Formula & Symmetry & Case & Functional & Result & experiment \\
\hline
GaAlNSb & Pmc2$_1$ & - & PET-OMat-S (machine-learned potential) & average volume per atom 18.6 Å3/atom & - \\
Hf2S3Se & P3m1 & at 2 GPa & optB88-vdW & theoretical minimum direct band gap 1.352 eV & - \\
α-PbO2-type zinc fluoride & - & - & PET-OMat-S+D3(BJ) (machine-learned potential) & average volume per atom 11.8 Å3/atom & ZnF2 (P42/mnm): volume 11.56 Å³/atom (diffraction) \\
InGa2AlS6 & R3 & - & PBEsol & orientationally averaged effective hole mass (harmonic average) 0.602 m_e & - \\